First-principles data

Q: What does DFT (r2SCAN) give for Li3LaS3 [R-3]?
A: The volume is 21.3 Å³ per atom.

Task: estimate the DFT (r2SCAN) result for LaRhPdGe₂ [P4/nmm].
Answer: volume 19.0 Å³ per atom

Task: estimate the DFT (r2SCAN) result for GdThBi₂ [R3̄m].
Answer: volume 33.3 Å³ per atom

Q: What does DFT (r2SCAN) give for Lu₂Co₃Si₅ [C2/c]?
A: The volume is 14.1 Å³ per atom.

Task: estimate the DFT (r2SCAN) result for Ga₂Zr₅N₃ [R3̄m].
Answer: volume 15.3 Å³ per atom

Q: What does DFT (r2SCAN) give for Sc₃Ni₂Zn₃ [P6̄2m]?
A: The volume is 16.5 Å³ per atom.

Task: estimate the optB86b-vdW result for Sn3Se4 [R-3m].
Answer: volume 26.7 Å³ per atom

Q: What does r2SCAN+U+rVV10 give for CuFeO3 [P212121]?
A: The volume is 10.2 Å³ per atom.

Task: estimate the r2SCAN+rVV10 result for Cd₃BeTe₄ [P4̄3m].
Answer: volume 31.2 Å³ per atom

Task: estimate the DFT (r2SCAN) result for Nb2InC MAX phase [P63/mmc].
Answer: volume 15.8 Å³ per atom

Q: What does r2SCAN+U give for Mn₄OF₆ [P4₂/nmc]?
A: The volume is 12.0 Å³ per atom.

Experimentally, Mn3P (I-4) has a volume of 12.13 Å³/atom (diffraction).
Task: estimate the DFT (r2SCAN) result for Mn₃P [I4̄].
Answer: volume 13.1 Å³ per atom

Task: estimate the r2SCAN+U result for Fe₂B₂O₅ [P1̄].
Answer: volume 10.1 Å³ per atom

Q: What does DFT (r2SCAN) give for RuN [F4̄3m]?
A: The volume is 11.6 Å³ per atom.

Task: estimate the DFT (r2SCAN) result for BaMg₂F₆ [P4/mmm].
Answer: volume 14.4 Å³ per atom

Task: estimate the DFT (r2SCAN) result for Hf4ON [P21/c].
Answer: volume 15.3 Å³ per atom

Experiment gives LiFe2F6 (P42nm) a volume of 11.34 Å³/atom (diffraction).
Q: What does r2SCAN+U give for LiFe2F6 [P42nm]?
A: The volume is 11.2 Å³ per atom.

Task: estimate the DFT (r2SCAN) result for zinc-blende Ge₀.₅Si₀.₅.
Answer: volume 21.3 Å³ per atom

In the lab, CaMoO3 (Pnma) shows a volume of 11.84 Å³/atom (diffraction).
Q: What does DFT (r2SCAN) give for CaMoO3 [Pnma]?
A: The volume is 11.8 Å³ per atom.

Q: What does r2SCAN+rVV10 give for ordered CdTe₀.₈S₀.₂ [P3m1]?
A: The volume is 32.6 Å³ per atom.

Q: What does DFT (r2SCAN) give for TiVP [Pnma]?
A: The volume is 13.4 Å³ per atom.

Task: estimate the DFT (r2SCAN) result for Fe₂InO₄ [C2/m].
Answer: volume 11.8 Å³ per atom

Task: estimate the hybrid DFT (HSE06) result for MnTeO₃ [Pnma].
Answer: volume 13.1 Å³ per atom

Task: estimate the DFT (r2SCAN) result for LaRu2Si [Cmcm].
Answer: volume 19.0 Å³ per atom

Task: estimate the DFT (r2SCAN) result for Sc4AsS3 [I4/mmm].
Answer: volume 18.4 Å³ per atom

Q: What does DFT (r2SCAN) give for HoNiAl [P6̄2m]?
A: The volume is 17.6 Å³ per atom.

Q: What does r2SCAN+rVV10 give for Cs2K4Co2O5 [P42/mnm]?
A: The volume is 20.3 Å³ per atom.

Task: estimate the r2SCAN+rVV10 result for Sr₂(O₂)F₂ [C2/m].
Answer: volume 15.5 Å³ per atom

Q: What does DFT (r2SCAN) give for YAl [Pm3̄m]?
A: The volume is 23.4 Å³ per atom.

Measurements on BaAl(BO3)F2 (P63/m) find a volume of 12.12 Å³/atom (diffraction).
Q: What does r2SCAN+rVV10 give for BaAl(BO3)F2 [P63/m]?
A: The volume is 11.9 Å³ per atom.

Q: What does DFT (r2SCAN) give for Fe2VAl [Fm-3m]?
A: The volume is 11.3 Å³ per atom.

Q: What does DFT-PBEsol give for Ti₁₀Sn₃Sb₃ [P6̄2m]?
A: The volume is 18.4 Å³ per atom.